DFT results

Calculations on Li2NbBiO6 in R3 (-2.4% uniaxial strain along [1-100]) with HSE06@PBE yield a calculated lowest direct band-gap energy E<sub>dir</sub> of 2.976 eV.
In experiments on Zn0.8Mg0.2O (alloy, Fm-3m), the smallest direct gap is 4.73 eV (film, abstract says band gap). With DFT-PBEsol, we obtain for MgZn<sub>4</sub>O<sub>5</sub> in I-4, #82 (-2% biaxial strain in the (001) plane) a calculated lowest direct band-gap energy E<sub>dir</sub> of 1.081 eV.
Experimentally, BaTiO3 (P4mm) has a smallest direct gap of 3.05 eV (298 K, optical absorption). With DFT-PBEsol, we obtain for rhombohedral BaTiO3 in R3m a calculated lowest direct band-gap energy E<sub>dir</sub> of 2.572 eV.
In the lab, ZrO2 (tetragonal, P42/nmc) shows a smallest direct gap of 5.87 eV (film, nanostructure, 5 nm layers in Al2O3 nanolaminate, Al2O3 absorption subtracted, optical transmission and reflection). With DFT-PBEsol, we obtain for t-ZrO<sub>2</sub> a calculated lowest direct band-gap energy E<sub>dir</sub> of 4.132 eV.
When GeSe (Pnma) is measured, the smallest direct gap is 1.15 eV (single crystal, room-temperature absorption). With GW (G0W0@PBE), we obtain for alpha-GeSe in Pnma a calculated lowest direct band-gap energy E<sub>dir</sub> of 1.171 eV.
Calculations on BeHgTe4Zn2 in Pm (+4.5% isotropic strain within the (001) plane) with HSE06@PBE yield a calculated lowest direct band-gap energy E<sub>dir</sub> of 1.295 eV.
Calculations on Ce<sub>2</sub>SnSiO<sub>8</sub> in I-4m2, #119 (+2% biaxial strain in the (110) plane, other dimensions held) with PBE0 yield a calculated lowest direct band-gap energy E<sub>dir</sub> of 3.408 eV.
With HSEsol, we obtain for a sheet of BiSbSeTe2 (-1% biaxial strain in its plane) a calculated lowest direct band-gap energy E<sub>dir</sub> of 1.457 eV.
Calculations on In<sub>4</sub>Al<sub>4</sub>As<sub>7</sub>Sb in Pm, #6 (-1% biaxial strain in the (001) plane) with HSE06@PBE yield a calculated lowest direct band-gap energy E<sub>dir</sub> of 0.937 eV.
Experimentally, LaGaO3 (orthorhombic perovskite, Pnma) has a band gap of 4.4 eV. With vdW-DF-cx, we obtain for cubic perovskite LaGaO<sub>3</sub> a calculated lowest direct band-gap energy E<sub>dir</sub> of 3.574 eV.
Calculations on H2CdO2 in P-3m1 (-2.4% biaxial strain in the (0001) plane) with PBE+D3(BJ) yield a calculated lowest direct band-gap energy E<sub>dir</sub> of 2.103 eV.
With PBE+D3(BJ), we obtain for SSb2SeTe in R3m (+0.75% isotropic strain within the (0001) plane) a calculated lowest direct band-gap energy E<sub>dir</sub> of 0.529 eV.